Computed values

At the r²SCAN level, hexagonal K2TiTe3O9 (P6_3/m, No. 176) shows a volume of 19.8 Å³ per atom.
According to rev-vdW-DF2, orthorhombic AuKTe (Pmma, No. 51) has a volume of 35.6 Å³ per atom. Experiment gives AuKTe (P63/mmc) a volume of 30.36 Å³/atom (diffraction).
At the PBE level, Sr2Bi (I4/mmm) shows a volume of 40.0 Å³ per atom. When it is measured, the volume is 36.98 Å³/atom (diffraction).
According to r2SCAN+rVV10, monoclinic FeCuCl6 (P2/m, No. 10) has a volume of 22.4 Å³ per atom.
At the r2SCAN+rVV10 level, Cs2KTlBr6 (Fm-3m) shows a volume of 38.5 Å³ per atom.
According to r2SCAN+rVV10, triclinic TcReTe4 (P-1, No. 2) has a volume of 25.7 Å³ per atom.
According to r²SCAN, orthorhombic Co4KSe4 (Cmmm, No. 65) has a volume of 22.9 Å³ per atom.
According to r²SCAN, B2 TcV has a volume of 13.6 Å³ per atom. Experimentally, it has a volume of 13.77 Å³/atom (diffraction).
At the r²SCAN level, Ca2Ir3Al (R-3m) shows a volume of 17.8 Å³ per atom.
According to r²SCAN, antifluorite Mg2Ge (Fm-3m) has a volume of 21.4 Å³ per atom.
According to r²SCAN, orthorhombic SrCsBr3 (Cmcm, No. 63) has a volume of 39.6 Å³ per atom.
At the PBE level, La3TiAs5 (P63/mcm) shows a volume of 23.3 Å³ per atom.
At the r²SCAN level, monoclinic Ta2ThSrO8 (P2, No. 3) shows a volume of 13.5 Å³ per atom.
At the r²SCAN level, MoTeO6 (R-3) shows a volume of 12.1 Å³ per atom.
According to HSE06+D3, monoclinic CdAsO2Cl (P2_1, No. 4) has a volume of 16.7 Å³ per atom.
According to r²SCAN, tetragonal Fe3Na5O8 (P4_32_12, No. 96) has a volume of 10.7 Å³ per atom.
According to r²SCAN, NaTlF4 (I41/amd) has a volume of 12.9 Å³ per atom.
At the PBE level, Th3P4-type Np3As4 shows a volume of 22.0 Å³ per atom.
At the r²SCAN level, orthorhombic RuCoO4 (Cmmm, No. 65) shows a volume of 9.5 Å³ per atom.
At the r²SCAN level, hexagonal TcLiN2 (P6_3/mmc, No. 194) shows a volume of 9.0 Å³ per atom.
According to r2SCAN+D4, hexagonal LuO2H (P6_3mc, No. 186) has a volume of 10.1 Å³ per atom.
At the r²SCAN level, Na2CoO3 (C2/m) shows a volume of 10.0 Å³ per atom.
At the r2SCAN+U level, monoclinic VPdF6 (P2/m, No. 10) shows a volume of 15.1 Å³ per atom.
According to HSE06, pyrochlore Lu2Ge2O7 (Fd-3m, No. 227) has a volume of 10.8 Å³ per atom. Measurements on Lu2Ge2O7 (P41212) find a volume of 12.43 Å³/atom (diffraction).